{"formula": "LaLu2NbO7", "sg": "Cmcm", "xc": "optB88-vdW", "remark": "doubtful: it includes the strain energy of another functional's geometry", "heat of formation [eV atom⁻¹]": -3.6}
{"formula": "AlB2N3", "sg": "Fmm2", "case": "at 2 GPa", "xc": "r2SCAN+rVV10", "mean atomic volume [Å³/atom]": 10}
{"formula": "GeSi2O6", "sg": "C222, #21", "xc": "GGA-PBEsol", "electron effective mass [m0]": 0.55}
{"formula": "Pb2HfSnO6", "sg": "Fm-3m, #225", "xc": "GGA-PBE", "heat of formation [eV atom⁻¹]": -1.9}
{"formula": "TaNbMo3", "sg": "R3m, #160", "case": "+1.2% uniaxial strain along [1-100]", "xc": "PET-OMat-S (machine-learned potential)", "elastic strain energy [meV/atom]": 1.467, "uniaxial stress (tension positive) [GPa]": 2.281}
{"formula": "CoPtCuNi", "sg": "P4mm, #99", "case": "on the lattice of CoPtPdNi", "xc": "GGA-PBEsol", "net magnetic moment μ [Bohr magnetons per atom]": 0.6}
{"formula": "Sc4InN5", "sg": "R-3m, #166", "case": "-0.5% uniaxial strain along [11-20]", "xc": "LDA", "elastic strain energy [meV/atom]": 0.378, "uniaxial stress (tension positive) [GPa]": -1.970}
{"formula": "KSbO3", "sg": "R-3, #148", "xc": "GGA-PBEsol", "arithmetic mean of the Voigt and Reuss shear moduli [GPa]": 34.16, "E_Hill [GPa]": 88.46, "stiffness matrix element C11 [GPa]": 171.6, "stiffness matrix element C12 [GPa]": 81.45, "stiffness matrix element C13 [GPa]": 27.92}
{"formula": "L10 NiFe", "sg": "P4/mmm, #123", "case": "started as P4/mmm", "xc": "LDA", "net magnetic moment μ [Bohr magnetons per atom]": 1.6, "measured": "Fe0.5Ni0.5 (alloy, Fm-3m): saturation moment per atom 1.65 μB (magnetisation)"}
{"formula": "Ta2O5", "sg": "Pmm2, #25", "case": "+1.6% biaxial strain in the (001) plane, other dimensions held", "xc": "LDA", "mean nearest-neighbour distance [Å]": 1.943, "shortest bond length from Ta to its first coordination sphere [Å]": 1.926, "distance from tantalum to the furthest atom in its first coordination sphere [Å]": 2.375}
{"formula": "Fe6Co5Ni", "sg": "Cmmm, #65", "case": "+0.5% biaxial strain in the (001) plane", "xc": "GGA-PBEsol", "mean atomic volume [Å³/atom]": 11}
{"formula": "Sr3CaF8", "sg": "Pm-3m", "xc": "GGA-PBEsol", "computed energy gap [eV]": 6.6}
{"formula": "Li2V4O11", "sg": "C2/m", "xc": "PBE+U", "heat of formation [eV atom⁻¹]": -2.3}
{"formula": "tetragonal ZrAl3", "xc": "PET-OMat-S (machine-learned potential)", "mean atomic volume [Å³/atom]": 17, "measured": "volume 17.28 Å³/atom (diffraction)"}
{"formula": "ThCo2Ge2", "sg": "P4/nmm, #129", "case": "spins ferromagnetic", "xc": "GGA-PBEsol", "heat of formation [eV atom⁻¹]": -0.7}
{"formula": "MnFePtNi", "sg": "P4mm, #99", "case": "+3% biaxial strain in the (100) plane, other dimensions held", "xc": "MACE-MPA-0 (machine-learned potential)", "elastic strain energy [meV/atom]": 30.39, "average in-plane stress (σxx + σyy)/2 (tensile > 0) [GPa]": 11.21}
{"formula": "IrCo2", "sg": "C2/m", "xc": "WC", "computed energy gap [eV]": 0.0}
{"formula": "Cu2RhCoAl4", "sg": "P4/mmm, #123", "xc": "GGA-PBE", "degree of spin polarisation around EF [%]": -17.03, "highest spin magnetic moment among all atomic sites [μB]": 0.506}
{"formula": "HfTiO4", "sg": "C2/m, #12", "case": "+2% biaxial strain in the (010) plane", "xc": "PET-OMat-S (machine-learned potential)", "elastic strain energy [meV/atom]": 10.10, "average in-plane stress (σxx + σyy)/2 (tensile > 0) [GPa]": 5.894}
{"formula": "MoGeSi", "sg": "Cmcm, #63", "xc": "PET-OMat-S (machine-learned potential)", "mean atomic volume [Å³/atom]": 14}
{"formula": "Co5NiSi3", "sg": "Amm2, #38", "case": "on the lattice of Pt5NiSi3", "xc": "GGA-PBEsol", "mean nearest-neighbour distance [Å]": 2.437, "avg. 1NN shell distance (Co site) [Å]": 2.659}
{"formula": "In2GaAlN4", "sg": "Pm, #6", "xc": "LDA", "orientationally averaged effective hole mass (harmonic average) [m0]": 0.300}
{"formula": "In2TeSe", "sg": "R3m, #160", "xc": "r2SCAN+rVV10", "electron effective mass [m0]": 0.08}
{"formula": "YBr", "sg": "P-3m1, #164", "xc": "r2SCAN+D3(BJ)", "frequency of the lowest Γ-point optical mode (negative values denote imaginary frequencies) [1/cm]": 19.66}
{"formula": "TiF", "sg": "Fm-3m", "case": "at 10 GPa", "xc": "r²SCAN", "remark": "doubtful: it includes the strain energy of another functional's geometry", "enthalpy with the P42/mmc phase taken as zero [meV/atom]": 491.9}
{"formula": "Sr2TiHfO6", "sg": "P4/mmm", "xc": "GGA-PBEsol", "heat of formation [eV atom⁻¹]": -3.4}
{"formula": "ZrHfH4", "sg": "C2/m, #12", "xc": "GGA-PBE", "mean bond length between the Hf site and its 8 nearest neighbours [Å]": 2.052}
{"formula": "Ga3AlAs3Sb", "sg": "P3m1, #156", "xc": "GGA-PBEsol", "remark": "without LO-TO splitting", "highest optical phonon frequency at Γ [1/cm]": 363}
{"formula": "LiInTe2", "sg": "P3m1, #156", "xc": "MACE-MPA-0 (machine-learned potential)", "mean atomic volume [Å³/atom]": 34}
{"formula": "Ru3Cu3Al2", "sg": "R-3m, #166", "xc": "MACE-MPA-0 (machine-learned potential)", "remark": "without LO-TO splitting", "highest optical phonon frequency at Γ [1/cm]": 291}
{"formula": "W3MoS8", "sg": "P-6m2", "case": "at 6 GPa", "xc": "PBE+D3(BJ)", "ΔV/V0 [%]": -7.633}
{"formula": "Ta2Nb2TiMoN6", "sg": "P-6, #174", "xc": "r²SCAN", "volumetric mass density [g/cm3]": 9.643, "mean nearest-neighbour distance [Å]": 2.065, "a-axis length [Å]": 5.177, "unit-cell parameter c [Å]": 5.754, "mean bond length between the Ti site and its 6 nearest neighbours [Å]": 2.140}